Q: What does PET-OMat-S (machine-learned potential) give for ordered NaCoP0.25As0.75 [Pmm2]?
A: The bulk modulus is 41 GPa.

Task: estimate the DFT (PBE) result for cubic SrF2 [Fm-3m] (pressure: 4 GPa).
Answer: lattice constant a 5.751 Å, density 4.386 g/cm³, mean distance to the nearest neighbour 2.490 Å, shortest distance from F to its first shell of neighbours 2.490 Å, longest distance from F to its first shell of neighbours 2.490 Å and change in volume -5.317 %
Experiment gives SrF2 (cubic, Fm-3m) at ambient pressure a = 5.804 Å (X-ray powder diffraction). Experiment gives SrF2 (fluorite, Fm-3m) at ambient pressure a density of 4.24 g/cm³.

Q: What does PBE+U give for hexagonal NiCsF3?
A: The net magnetic moment is 0.4 μB/atom.
As measured, NiCsF3 (phase not stated) has a saturation moment per atom of 0.12 μB (4.2 K, not the form ordering near 2.7 K).

Task: estimate the PW91 result for TiVC2 [P4/mmm].
Answer: volume 10 Å³/atom

Task: estimate the GW (G₀W₀@PBE) result for rutile TiO2 (pressure: 6 GPa).
Answer: calculated band gap 3.1 eV
Experiment gives TiO2 (rutile, P42/mnm) at ambient pressure a band gap of 3.0 eV (direct).

Task: estimate the PET-OMAD-S (machine-learned potential) result for Al2B2N3Sb [P3m1] (pressure: 5 GPa).
Answer: volume 11 Å³/atom

Task: estimate the DFT (PBE) result for Ag2I3 [R-3c].
Answer: lowest optical phonon at the zone centre (negative if imaginary) 31.54 cm⁻¹

Task: estimate the DFT (PBE) result for antifluorite Na2S [Fm-3m] (remark: without LO-TO splitting).
Answer: highest zone-center phonon frequency 199 cm-1

Task: estimate the HSE03 result for MnSiN2 [Pna21].
Answer: net magnetic moment 0.0 μB/atom

Task: estimate the DFT (PBEsol) result for In3ScO6 [Cm] (remark: without LO-TO splitting).
Answer: highest zone-center phonon frequency 637 cm-1

Task: estimate the DFT (PBE) result for AlCoRhTi [P4mm].
Answer: density of states within about 0.2 eV of the Fermi level 0.656 states/eV per atom, mean Fermi velocity 2.606 10⁵ m/s, Drude plasma energy (mean over directions) 3.233 eV, Drude plasma energy (in the basal plane) 3.662 eV, resistivity times mean free path, ρλ (mean over directions) 14.73 10⁻¹⁶ Ω m² and resistivity times mean free path, ρλ (in the basal plane) 11.33 10⁻¹⁶ Ω m²

Q: What does r2SCAN meta-GGA give for Cu3AuO8 [Amm2]?
A: The calculated band gap is 0.0 eV.

Task: estimate the DFT (PBEsol) result for double perovskite MoZnBa2O6 (pressure: 16 GPa).
Answer: static dielectric constant 25

Q: What does HSE06@PBE give for ordered Zn0.75Hg0.25S [P3m1]?
A: The calculated smallest direct gap is 1.847 eV.

Q: What does DFT (PBE) give for 2H-GaP ((10-10) in-plane biaxial strain of -0.8%)?
A: The volume is 21 Å³/atom.
In the lab, unstrained GaP (F-43m) shows a volume of 20.24 Å³/atom (diffraction).

Task: estimate the DFT-LDA result for GaTe [R3m].
Answer: formation energy -0.3 eV/atom
When GaTe (C2/m) is measured, the formation enthalpy is -78.8 kJ/mol (298 K, calorimetry).